Simulation summary

Ga2InSb3 (P3m1) by r2SCAN meta-GGA -> enthalpy of formation -0.22 eV per atom
AsInPSb (Pmm2) by PET-OMat-S (machine-learned potential) (remark: doubtful: it relaxed to a cell whose proportions differ from the given one's by over 8%) -> enthalpy of formation 0.02 eV per atom
Ag2CoO2 (R-3m) by GGA-PBE -> computed VBM–CBM gap 0.00 eV
α-trigermanium tetranitride, -2% biaxial strain in the (0001) plane by PET-OMat-S (machine-learned potential) -> E_strain 10.88 meV/atom, mean in-plane normal stress in the tension-positive convention -6.862 GPa
CMn3Sn (P-4m2) by GGA-PBE -> net magnetic moment μ 0.00 μB/atom; vs experimental value: CMn3Sn (cubic antiperovskite, Pm-3m): saturation moment per atom = 0.234 μB (powder, 5 K, SQUID magnetization)
Re4Se3Te5 (Pm) by r2SCAN+D3(BJ) -> mean bond length between the Re site and its 8 nearest neighbours 2.709 Å
BaSrHf2O6 (Fm-3m) by B3LYP -> computed smallest valence-to-conduction band gap at the same k-point 5.659 eV
LiScO2 (lithium scandium oxide) (P41212) by r2SCAN meta-GGA (remark: without LO-TO splitting) -> ω_max(Γ) 704 cm^-1
HfZrTi2N4 (Pmm2) by GGA-PBEsol -> lattice constant a 3.037 Å, b-axis length 5.241 Å, unit cell dimension c 5.262 Å, theoretical density 8.358 g/cm3, avg. NN distance rNN 2.166 Å
GaIMnS2 (P2/m) by r2SCAN meta-GGA -> enthalpy of formation -0.59 eV per atom
FeHS2 (Cmcm), at 9 GPa by SCAN (remark: doubtful) -> computed VBM–CBM gap 0.00 eV
GeSi5 (P3m1) by PET-OMat-S (machine-learned potential) -> enthalpy of formation 0.01 eV per atom
MgPbSe2 (Cm) by rev-vdW-DF2 -> electron effective mass m* 0.14 m_0
2H-metallic silver by GGA-PBEsol -> elastic stiffness constant C33 195.4 GPa, elastic stiffness constant C44 31.15 GPa, Poisson's ratio (Voigt–Reuss–Hill average) 0.362, polycrystalline longitudinal elastic wave velocity vl 3.909 km/s, speed of sound (shear waves, polycrystal) 1.817 km/s, ΘD (elastic) 238.4 K; vs experimental value: Ag (Fm-3m): longitudinal speed of sound = 3704 m/s (293 K), transverse speed of sound = 1.59 km/s (polycrystal, 293 K), Debye temperature = 226 K (from elastic constants, T to 0 K); Ag (fcc, Fm-3m): Poisson's ratio = 0.367
BBe2F2O3Tl (R32) by HSE06 hybrid DFT -> computed VBM–CBM gap 5.81 eV
Ga3AlN4 (P3m1), -0.5% biaxial strain in the (0001) plane by GGA-PBEsol -> electron effective mass m* 0.22 m_0